Calculated properties

Q: What does r²SCAN give for Nb4Mn2In5 [P2/m]?
A: The formation energy per atom is 0.0 eV atom⁻¹.

Q: What does r2SCAN+U give for CsMoF4 [P21/c]?
A: The formation energy per atom is -2.9 eV atom⁻¹.

Q: What does r2SCAN+rVV10 give for AlAg2GeTe4 [Pmn21, #31]?
A: The formation energy per atom is -0.2 eV atom⁻¹.

Q: What does r2SCAN+rVV10 give for RbH2TeCl8 [P-1]?
A: The formation energy per atom is -0.9 eV atom⁻¹.

Task: estimate the r²SCAN result for Al8GaAg4 [Pm, #6].
Answer: formation energy per atom 0.1 eV atom⁻¹

Task: estimate the r²SCAN result for AcPdPtO6 [P-31c].
Answer: formation energy per atom -1.4 eV atom⁻¹

Task: estimate the r2SCAN+rVV10 result for SnNa2SiS4 [Pmn21, #31].
Answer: formation energy per atom -1.0 eV atom⁻¹

Task: estimate the r²SCAN result for TlSeO4 [R32, #155].
Answer: formation energy per atom -0.8 eV atom⁻¹

Q: What does r2SCAN+rVV10 give for C14H14N6O [Cc, #9]?
A: The formation energy per atom is 0.1 eV atom⁻¹.

Q: What does r2SCAN+U give for BaZnTiF7 [P21/c]?
A: The formation energy per atom is -3.5 eV atom⁻¹.

Task: estimate the r²SCAN result for CdMg4S5 [I-4m2, #119].
Answer: formation energy per atom -1.5 eV atom⁻¹

Q: What does r²SCAN give for BaZn6Al2 [P4/mmm]?
A: The formation energy per atom is -0.1 eV atom⁻¹.

Q: What does r2SCAN+rVV10 give for SnCd2Cs2Te4 [C2/m, #12]?
A: The formation energy per atom is -0.8 eV atom⁻¹.

Task: estimate the r²SCAN result for C36 Laves phase Ni2Mg.
Answer: formation energy per atom -0.2 eV atom⁻¹
When Ni2Mg (P63/mmc) is measured, the formation enthalpy is -55.26 kJ/mol (calorimetry).

Q: What does r2SCAN+rVV10 give for TaSeAt [F-43m, #216]?
A: The formation energy per atom is -0.6 eV atom⁻¹.

Task: estimate the r2SCAN+U result for Sr4Ca4CuCo7O24 [Cm].
Answer: formation energy per atom -1.8 eV atom⁻¹

Q: What does r²SCAN give for Co11Pr3B4 [P6/mmm, #191]?
A: The formation energy per atom is -0.2 eV atom⁻¹.

Task: estimate the r²SCAN result for Al5Zr3 [I4/mmm, #139].
Answer: formation energy per atom -0.5 eV atom⁻¹

Task: estimate the r²SCAN result for TmNpO4 [R-3m].
Answer: formation energy per atom -3.7 eV atom⁻¹

Q: What does r²SCAN give for CuV3Ta2 [P63/mmc, #194]?
A: The formation energy per atom is 0.0 eV atom⁻¹.

Q: What does r2SCAN+rVV10 give for SnYTe3 [C2/m, #12]?
A: The formation energy per atom is -0.9 eV atom⁻¹.

Task: estimate the r²SCAN result for Zn3MgSc2 [P-3m1, #164].
Answer: formation energy per atom -0.3 eV atom⁻¹

Q: What does r2SCAN+rVV10 give for PuTl2TeSe4 [P2/m, #10]?
A: The formation energy per atom is -0.7 eV atom⁻¹.

Task: estimate the r²SCAN result for Rh3Sc3GeAs2 [P-62m, #189].
Answer: formation energy per atom -1.2 eV atom⁻¹